| Formula | Symmetry | System | Functional | Remark | Formation enthalpy [eV per atom] | lab value |
|---|---|---|---|---|---|---|
| Bi2OS2 | - | sheet | DFT (PBEsol) | - | -0.6 | - |
| ZnCuAsBr | R3m | - | r2SCAN meta-GGA | doubtful: it includes the strain energy of another functional's geometry | -0.3 | - |
| Bi2Sb2SeTe5 | Pm | two-dimensional (2D) nanosheet, 1 layer | r2SCAN+D3(BJ) | - | -0.2 | - |
| rhombohedral Bi2Se3 | R-3m | - | PBE+D3(BJ)+SOC | doubtful: it includes the strain energy of another functional's geometry | -0.3 | formation enthalpy -139.95 kJ/mol |
| In3Ag2Au3Pd4 | Imm2 | - | r2SCAN meta-GGA | doubtful: it includes the strain energy of another functional's geometry | -0.3 | - |
| C54 TiGe2 | Fddd | - | MACE-MPA-0 (machine-learned potential) | - | -0.4 | - |
| ilmenite-type TiCdO3 | - | - | SevenNet-l3i5 (machine-learned potential) | - | -2.3 | formation enthalpy -1231 kJ/mol (298 K, Barin's thermochemical tables) |
| PtSn3S2Se6 | - | two-dimensional (2D) nanosheet | DFT-LDA | - | -0.3 | - |
| Al3Ga2P4As | Cm | - | PET-MAD-S 1.6 (machine-learned potential) | - | -0.6 | - |
| SnGeS2Se2 | Pm | - | PBE+D3(BJ) | - | -0.3 | - |
| AgCo | P-6m2 | - | DFT (PBEsol) | - | 0.5 | - |
| In4GaP2Sb3 | Cm | - | r2SCAN meta-GGA | - | -0.2 | - |
| LaCaNaI6 | P312 | - | DFT (PBE) | - | -1.6 | - |
| La4Mn3FeSi4 | I-42m | - | DFT (PBE) | doubtful: it includes the strain energy of another functional's geometry | -0.5 | - |
| PbFe3Hf3Ge2 | P-62m | - | MS2 | doubtful: it includes the strain energy of another functional's geometry | -0.3 | - |
| ThGe2 | Cmmm | - | SevenNet-l3i5 (machine-learned potential) | - | -0.6 | - |
| HfZrGe2O8 | I-4 | - | DFT (PBEsol) | - | -2.7 | - |
| ZrCeO2S2 | R3m | - | MACE-MPA-0+D3(BJ) (machine-learned potential) | - | -2.6 | - |
| 4H-SiC | P63mc | - | PBE+D3 | doubtful: it includes the strain energy of another functional's geometry | -0.3 | formation enthalpy -66.6 kJ/mol, or -0.345 eV/atom (4H) |
| GaAlFe2F10 | C2/m | - | r2SCAN meta-GGA | doubtful: it includes the strain energy of another functional's geometry | -2.9 | - |
| orthorhombic NiGe | - | - | DFT (PBE) | doubtful: it includes the strain energy of another functional's geometry | -0.2 | - |
| Al3PtPd3Ge | R3 | - | DFT (PBE) | doubtful: it includes the strain energy of another functional's geometry | -0.8 | - |
| Ga3InAs2Sb2 | R3m | - | PET-OMat-S (machine-learned potential) | - | -0.2 | - |
| BiSbGa2Te6 | Pm | - | PBE+D3(BJ) | - | -0.2 | - |
| Al8N2As4SbP | Fmm2 | - | TPSS | doubtful: it includes the strain energy of another functional's geometry | -0.4 | - |
| In4TeSe2S | Cm | two-dimensional (2D) nanosheet, 1 layer | PBE+D3(BJ) | - | -0.4 | - |
| Zr2SiGeO8 | Pmmm | - | DFT (PBEsol) | - | -2.7 | - |
| Cs4Sb3As2P | Cm | - | DFT (PBE) | - | -0.4 | - |
| In6AlGaTe7S | Cm | - | rVV10 | doubtful: it includes the strain energy of another functional's geometry | -0.3 | - |
| Bi2Sb2SSe5 | Pm | - | r2SCAN+D4 | doubtful: it includes the strain energy of another functional's geometry | -0.4 | - |
| SrPb2BaHF7 | Amm2 | - | DFT (PBEsol) | - | -2.7 | - |
| ScYN2 | P4/mmm | - | DFT (PBE) | - | -1.7 | - |